Simulation summary

With r²SCAN, we obtain for monoclinic Fe$_6$CN$_2$ [C2/m, monoclinic] a current polarization (j_↑ − j_↓)/(j_↑ + j_↓) of -12 %, a lowest Drude plasma frequency in any crystal direction of 2.27 eV, a maximum directional plasma frequency ω$_p$,max of 2.93 eV, a ρλ product of 17.3 10⁻¹⁶ Ω m², a resistivity–mean free path product along the most favorable axis of 14.5 10⁻¹⁶ Ω m² and a ρλ along the worst axis of 22.8 10⁻¹⁶ Ω m². With r2SCAN+rVV10, we obtain for K3Au3Bi2 [R-3m] a theoretical bandgap energy of 0.95 eV. With phonons alone in PBEsol, at 300 K, we obtain for tetragonal BiThTe [I4/mmm, tetragonal] an electron mean free path λ (300 K) of 8.4 nm. Calculations on orthorhombic Na$_3$PO$_2$S$_2$ [Pca2$_1$, orthorhombic] with r2SCAN+rVV10 yield an atomic volume of 17.5 Å^3/atom. In experiments on Na3PO2S2 (Pbca), the volume is 18.17 Å³/atom (diffraction). Calculations on trigonal In$_2$Te [P$\bar{3}$m1, trigonal] with r2SCAN+rVV10 yield a net magnetic moment μ of 0.00 μ_B/atom. With DD-RSH-CAM, we obtain for KNa2BP2 [C2/m] a theoretical difference between the lowest direct and fundamental band gaps (E$_{dir}$ − E$_g$) in DD-RSH-CAM of 0.31 eV. With r²SCAN, we obtain for cubic LiBaF$_3$ [Pm$\bar{3}$m, cubic] a r2SCAN-BTE orientationally averaged lattice thermal conductivity at 300 K in the isotopically pure limit of 3.24 W/m·K and a four-phonon scattering rate of heat-carrying phonons normalized to their total rate at 300 K (Boltzmann equation, r2SCAN functional) of 11 %. Calculations on orthorhombic Rb$_2$ZrTe$_2$Se [Cmc2$_1$, orthorhombic] with r2SCAN+rVV10 yield an E$_f$ of -1.31 eV per atom.